First-principles data

Crystal & Space group & Case & Functional & Remark & Result & observed \\
\hline
HfRuGa5 & P4/mmm & - & PBEsol & - & bulk modulus 122 GPa & - \\
Sb2O5 & Fdd2 & +2% biaxial strain in the (001) plane, other dimensions held & PBEsol & doubtful & static k value 10.3 & Sb2O5 (phase not stated): static permittivity = 20 (anodic passive film on the metal) \\
Heusler Co2FeGe & - & +2.4% [110] uniaxial strain, lateral dimensions fixed & MS-PBEl & - & D(E) averaged from about 0.2 eV below to about 0.2 eV above E_F 0.233 states/eV per atom; average electron speed at the Fermi level 6.761 10⁵ m/s; degree of spin polarisation around E_F 39.36 %; maximum atom-resolved spin moment 3.058 μB; ΔE vs. the undeformed cell 6.954 meV per atom; uniaxial stress (tension positive) 7.816 GPa & - \\
GaS & R-3m & +2.25% shear strain between [11-20] and [0001] & PBEsol+D3(BJ) & without LO-TO splitting & highest optical phonon frequency at Γ 378 cm-1 & GaS (3R rhombohedral R-3m): highest zone-centre phonon = 362 cm⁻¹ (film, Raman) \\
CuInSrZn2 & Imm2 & - & HSE06 & - & E_form -0.22 eV per atom & - \\
AuCuS & Cmcm & - & MACE-MPA-0 (machine-learned potential) & - & G_H 18.46 GPa; VRH-averaged elastic modulus E 49.65 GPa; Poisson's ratio (Hill) 0.345; polycrystalline longitudinal sound velocity 3.042 km/s; shear sound speed (polycrystalline) 1.480 km/s; Debye temperature from elastic constants 184.8 K & - \\
CuPdSc2 & Fm-3m & - & AM05 & - & frequency of the lowest Γ-point optical mode (negative values denote imaginary frequencies) 91.06 cm-1 & - \\
SSe2Sn2TeZn2 & Pmm2 & - & HSE06 & - & E_form -0.34 eV per atom & - \\